| compound | space group | functional | volume [Å³/atom] | experiment |
|---|---|---|---|---|
| SmMgTl intermetallic | P-62m | GGA-PBE | 26.8 | volume 25.92 Å³/atom (diffraction) |
| Hf3TiBi5 intermetallic | P6_3/mcm | r2SCAN+rVV10 | 24.1 | - |
| lutetium chloride (LuCl3) | P6_3/mmc | r²SCAN | 35.4 | - |
| Na2CoH5 | P4/mmm | GGA-PBE | 10.6 | - |
| lithium manganese nitride (LiMnN) | P4/nmm | r2SCAN+rVV10 | 10.1 | - |
| Tm2Ti2O5Te2 | I4/mmm | r2SCAN+rVV10 | 17.5 | - |
| VFe2B2 | Pmmn | r²SCAN | 9.3 | - |
| cubic hafnium oxide | Fm-3m | r²SCAN | 10.7 | volume 11.15 Å³/atom (diffraction) |
| strontium lanthanum aluminate (SrLaAlO4) | I4mm | r2SCAN+U | 12.7 | - |
| manganese nickel zinc boride (Mn4NiZnB4) | Pmm2 | r²SCAN | 9.3 | - |
| LiMn2O3 | Immm | r²SCAN | 9.4 | - |
| yttrium platinum telluride (Y2PtTe2) | R-3m | GGA-PBE | 32.8 | - |
| lithium rhenium oxide (Li2ReO4) | Cmce | GGA-PBEsol | 10.2 | - |
| ZnHfTeO6 | P-31c | r2SCANh | 11.3 | - |
| nickel palladium sulfide (Ni5Pd6S2) | I-4m2 | r²SCAN | 13.8 | - |
| barium nickel sulfide (BaNiS2) | Cmcm | r²SCAN | 23.5 | BaNiS2 (P4/nmm): volume 21.82 Å³/atom (diffraction) |